DFT results

DFT-PBEsol run on Fe2ZrSi2 [I4/mmm], -1.2% equibiaxial strain in (001) finished: perpendicular strain ε⊥ along the (001) normal = 1.294 %
DFT-PBE run on Cd2ZnTe3 [Cm], uniaxial [001] strain of +1% finished: average volume per atom = 34.1 Å3/atom
DFT-PBEsol run on CoCuAl [I4mm] finished: compression modulus = 174 GPa
PET-OMat-S (machine-learned potential) run on LiBaB3S6 [Cc], +3% equibiaxial strain in (001), other strain components zero finished: total energy per atom referenced to zero strain = 7.599 meV per atom, mean in-plane normal stress in the tension-positive convention = 1.585 GPa
DFT-PBE run on GaAl6As6Sb [R3m] finished: E_f = -0.41 eV atom⁻¹
DFT-PBE run on Hf3Fe2Ge3 [Cmcm] finished: unit-cell parameter a = 3.900 angstrom, b = 10.13 angstrom, cell parameter along the c axis = 13.12 angstrom
DFT-PBE run on Ni3Au [Cmmm], cell parameters taken from Ni3Cu finished: calculated Eg = 0.00 eV
DFT-PBEsol run on strontium hafnate [P4/mbm] finished: unit-cell parameter a = 5.713 angstrom, cell parameter along the c axis = 4.135 angstrom, ρ_calc = 7.729 g cm⁻³, average nearest-neighbor distance = 2.174 angstrom; vs lab value: SrHfO3 (perovskite): density 7.74 g/cm³ (from unit-cell volume)
DFT-PBEsol run on CSi7 [Amm2], uniaxial [010] strain of +1% finished: near-Fermi-level density of states (DOS, window half-width ≈ 0.2 eV) = 0.114 states/eV per atom, total energy per atom referenced to zero strain = 0.945 meV per atom, applied uniaxial stress (σ > 0 for tension) = 1.717 GPa
vdW-DF-cx run on Ru2IrNiSi8 [R3m], external pressure of 10 GPa finished: calculated Eg = 0.00 eV
DFT-PBEsol run on CsCl-type YRh, uniaxial [001] strain of -0.75% finished: near-Fermi-level density of states (DOS, window half-width ≈ 0.2 eV) = 0.516 states/eV per atom, total energy per atom referenced to zero strain = -0.109 meV per atom, applied uniaxial stress (σ > 0 for tension) = -0.094 GPa
DFT-r2SCAN run on In3AlN2Sb2 [Cmm2] finished: distance from nitrogen to the furthest atom in its first coordination sphere = 1.855 angstrom
MACE-MPA-0 (machine-learned potential) run on LaYCuO4 [Aem2], -1.2% equibiaxial strain in (010) finished: average volume per atom = 13.2 Å3/atom
rVV10 run on ordered HfS0.5Se1.5 [P3m1], +2% equibiaxial strain in (0001) (remark: doubtful: the result may owe much to the strain of another method's geometry) finished: calculated Eg = 0.54 eV; vs lab value: unstrained HfS0.5Se1.5 (alloy, P-3m1): band gap 1.35 eV (300 K, optical absorption edge)
PET-MAD-S 1.6 (machine-learned potential) run on MgBe2N2 [P-3m1] finished: average volume per atom = 7.6 Å3/atom; vs lab value: volume 7.70 Å³/atom (diffraction)
HSE06@PBE run on LuAgSSe [I4_1md] finished: calculated Eg = 1.72 eV
WC run on diamond cubic Si [Fd-3m] finished: Poisson's ratio (Voigt–Reuss–Hill average) = 0.230, HV (empirical estimate) = 9.015 GPa, polycrystalline longitudinal elastic wave velocity vl = 8.630 km s⁻¹, vt (polycrystal) = 5.109 km s⁻¹, θD from the mean sound velocity = 616.7 K; vs lab value: Poisson's ratio 0.23 (polycrystal), Knoop hardness 1150 kgf/mm² (diamond, 300 K), longitudinal speed of sound 8.43 km/s (approximate), transverse speed of sound 5.84 km/s (approximate), Debye temperature 649 K (0 K, from elastic constants)
AM05 run on BeCd3Se2Te2 [P3m1] finished: electron band mass = 0.09 m_0
MACE-MPA-0 (machine-learned potential) run on LaBaAlTiO6 [F-43m] finished: average volume per atom = 12.1 Å3/atom
DFT-PBE run on DyMn6Ge6 [P6/mmm] finished: unit-cell parameter a = 5.187 angstrom, cell parameter along the c axis = 8.128 angstrom; vs lab value: a = 5.226, c = 8.165 Å (diffraction)
DFT-PBEsol run on Fe3Co2Pd [P4/mmm] finished: net magnetization = 2.02 μB/atom
Tersoff (force field) run on GeSi3 [Pmn21], +1.5% biaxial strain in the (010) plane (remark: without LO-TO splitting) finished: highest Γ-point phonon frequency = 512 cm-1; vs lab value: Si0.75Ge0.25 (diamond-type random alloy, Fd-3m): highest zone-centre phonon 502 cm⁻¹ (film, 300 K, Raman scattering)
SevenNet-l3i5 (machine-learned potential) run on Pb2ZrHfO6 [P4/mmm] (remark: without LO-TO splitting) finished: highest Γ-point phonon frequency = 778 cm-1
MS2 run on Ag2CuSn [P-6m2] (remark: doubtful: it includes the strain energy of another functional's geometry) finished: E_f = 0.15 eV atom⁻¹
MACE-MPA-0 (machine-learned potential) run on Ni3GeSi2 [Pmm2], -1% equibiaxial strain in (001) finished: average volume per atom = 11.9 Å3/atom
DFT-PBE run on KLaHf2O6 [P4/mmm] finished: calculated minimum vertical band gap = 3.641 eV
HSE06@PBE run on Mg4PbSiO8 [F-43m] finished: calculated minimum vertical band gap = 3.444 eV
DFT-PBEsol run on Ga4Br7 [R-3m], +0.75% biaxial strain in the (0001) plane finished: hole effective mass (harmonic mean over directions) = 2.067 m_0, total energy per atom referenced to zero strain = 0.315 meV per atom, mean in-plane normal stress in the tension-positive convention = 0.251 GPa
DFT-PBE run on rhombohedral bismuth finished: unit-cell parameter a = 4.586 angstrom, cell parameter along the c axis = 12.13 angstrom, ρ_calc = 9.426 g cm⁻³, average nearest-neighbor distance = 3.108 angstrom; vs lab value: a = 4.546 Å (rhombohedral), density 9.8 g/cm³ (rhombohedral, 298 K)
DFT-r2SCAN run on η2-AlCu, +0.8% equibiaxial strain in (100) finished: near-Fermi-level density of states (DOS, window half-width ≈ 0.2 eV) = 0.203 states/eV per atom
PBE0@PBE run on gallium antimonate [P3_121], cell parameters taken from GaAsO4 finished: calculated Eg = 4.39 eV
PBEsol0 run on orthorhombic calcium chloride [Pnnm] (remark: doubtful: the cell may not be fully relaxed) finished: calculated Eg = 7.63 eV; vs lab value: band gap 10.5 eV (single crystal, XPS and quantum yield)